DFT results

Formula	Space group	System	Functional	Theoretical band gap [eV]	experiment
Ga3AlP2Sb2	Cmm2	+3% uniaxial strain along [001]	BLYP	0.00	-
GaAlN2	R-3m	at 4.5 GPa	mBEEF	3.19	-
ScInCl₄Br₂	C2	-	DD-RSH-CAM	5.91	-
NiCu₃	Pmmm	-	PBEsol+SOC	0.00	Cu0.75Ni0.25 (alloy, Fm-3m): band gap = 0 eV (metallic, no gap)
CaIn₂O₄	Fd-3m	fixed CaY₂O₄ cell	HSE06	2.99	unstrained CaIn2O4 (orthorhombic, Pnma): band gap = 3.88 eV (powder, diffuse reflectance)
CsZnAlF₆	P312	-	PBEsol	5.50	-
Ge3Si2C	P3m1	+0.5% biaxial strain in the (10-10) plane	HSE06	0.00	-
SnHg₄Se₄Te	R3m	-	HSE06	0.00	-
Ba2ScO3F	P4/nmm	on the lattice of Ba2YO3F	DSH	6.61	-
Sn₃SSe₂Te₃	P3m1	fixed Pt₃SSe₂Te₃ cell	rVV10	0.00	-
NaBZrO₄	I-4	-	HSE06	5.87	-
InGaN2	R-3m	-0.8% biaxial strain in the (10-10) plane	r2SCANh	1.75	In0.5Ga0.5N (alloy, wurtzite, P63mc): band gap = 1.75 eV (film, 295 K, optical absorption)
PdSe₂	Pbca	uniaxial [100] strain of -1%	optPBE-vdW	0.00	unstrained PdSe2 (distorted pyrite-type orthorhombic, Pbca): band gap = 0.4 eV
ordered Hf₀.₇₅Ti₀.₂₅N	Pmmm	-	HSE06	0.00	-
Ti₂ZnGa	P4/mmm	-	PBEsol+DMFT	0.00	-
Na₂Rh	Fm-3m	pressurized to 4 GPa	SCAN	0.00	-
SrCaSe6	P-4	-	r²SCAN	1.36	-
ZnO	P3m1	-	GW (G₀W₀@HSE06)	2.97	ZnO (hexagonal): band gap = 3.3 eV (4 K, direct)
Pb₂Sn₃HgSe₆	Cm	-	r2SCANh	0.89	-
FrAgF₅	C2/m	+1% (010) biaxial strain	r2SCAN+SOC	0.00	-
Lu2Ir3Ga	R-3m	-	HISS	0.00	-
Ba4BiCl5	Immm	-	HSE06	1.76	-
ordered In₀.₂₅Al₀.₇₅As	P-43m	-	HSE06	2.19	-
YW2B6	P6/mmm	-	r²SCAN	0.00	-